Computed values

| Compound | Symmetry | Case | Method | Remark | Result | lab value |
|---|---|---|---|---|---|---|
| titanite-type CaGe2O5 | C2/c | - | r²SCAN, averaged at 300 K | - | average hole effective mass 3.25 m0 | - |
| TcPdAl2 | Fm-3m | - | PBE | - | formation enthalpy -0.6 eV/atom | - |
| CaMgAl | Imma, No. 74 | - | r2SCAN | - | flat-surface solar absorptance 30 %; Q_LSP (−ε′/ε″) at 300 nm 0.90; power reflection coefficient at 300 nm 58 %; visible light transmission (VLT) at 10 nm film thickness 33 % | - |
| Y5RuGa | C2, No. 5 | - | r2SCAN | - | formation enthalpy -0.4 eV/atom | - |
| K3ScSi2O7 | P63/mmc, No. 194 | - | r²SCAN, of the electrons alone, at long wavelengths | - | RI 1.661; birefringence 0.021 | - |
| Nb3Pd8In7 | P4/mmm, No. 123 | - | r2SCAN | - | V/N 17 Å3/atom | - |
| Ti2TcH2 | I4/mmm, No. 139 | - | phonons alone in r²SCAN, at 300 K | - | r2SCAN electron mean free path at room temperature 10.0 nm | - |
| LiBiSnI6 | P312, No. 149 | - | r²SCAN+rVV10 | - | density ρ 5.25 g/cm^3; signed distance to the hull of all other phases (positive above) 53 meV atom⁻¹; crystal binding energy relative to isolated atoms 2.47 eV/atom | - |
| La3NS3 | Pnma, No. 62 | - | r2SCAN | - | net magnetization 0.0 μ_B/atom | - |
| KMoAsO6 | P312 | - | r²SCAN with independent particles and HSE06's gap, where absorption reaches 1 per μm | 0.50 eV above the gap | photon energy at α = 1 × 10⁴ cm⁻¹ 3.38 eV | - |
| NaLi(N3)2 | C2/m, No. 12 | - | r²SCAN+rVV10 | - | V/N 12 Å3/atom | - |
| TbPo | Fm-3m, No. 225 | - | r2SCAN | 4f levels left out | calculated bandgap 0.0 eV | - |
| NaCdSb3O6 | P3 | - | r2SCAN | - | formation enthalpy -1.3 eV/atom | - |
| CuRhO2 | P63/mmc, No. 194 | - | DD-r²SCANH with spin-orbit coupling | - | calculated bandgap 1.9 eV | CuRhO2 (3-layer polytype, R-3m): band gap = 1.9 eV (powder, absorption edge in diffuse reflectance) |
| Rb2Pb2O3 | R32, No. 155 | - | HSE06 | - | formation enthalpy -1.2 eV/atom | - |
| CdSb2O6 | P-31m, No. 162 | - | r2SCAN | - | conduction-band density of states effective mass 0.27 m0; lightest principal electron mass 0.26 m0; m*e along the heaviest axis 0.31 m0; energy of the next band above the CBM at the same k-point, relative to the CBM 4.15 eV; m*_DOS,h 12.72 m0; lowest hole effective mass in any crystal direction 1.85 m0 | - |
| HfCo2B2 | I4/mmm, No. 139 | - | r2SCAN | - | formation enthalpy -0.6 eV/atom | - |
| Na4SnO3 | Cc, No. 9 | - | r²SCAN+rVV10, calibrated | - | δIS(¹¹⁹Sn) 1.58 mm/s | - |
| ThCoH4 | P21/m, No. 11 | - | r2SCAN | - | largest atom-resolved magnetic moment 0.85 Bohr magnetons; volume magnetization μ0M 0.00 T; absolute spin polarisation at the Fermi level 0.0 %; energy of the lowest non-ferromagnetic order relative to the ferromagnetic state -35 meV per magnetic atom | - |
| CoAlV2O8 | Cm, No. 8 | - | HSE06 | - | calculated minimum vertical gap between the valence and conduction bands 3.44 eV | - |
| NbIr2B2 | Cc, No. 9 | - | r2SCAN | - | formation enthalpy -0.5 eV/atom | - |
| K2TiMoO6 | R3m, No. 160 | - | HSE06 | - | calculated minimum vertical gap between the valence and conduction bands 3.23 eV | - |
| stibnite Sb2S3 | Pnma, No. 62 | - | r²SCAN+D4 | - | V/N 25 Å3/atom | volume = 24.22 Å³/atom (128 K, diffraction) |
| Cs2Sn2S5 | P-43m, No. 215 | gap: G0W0, wavelength: 589, thickness: 500 | an independent-particle absorption spectrum (r²SCAN+rVV10, shifted to G0W0's gap) | - | calculated offset of the absorption edge above Eg 0.19 eV; index of refraction at 589 nm 1.93; birefringence value (Δn) at λ = 589 nm 0.000 | - |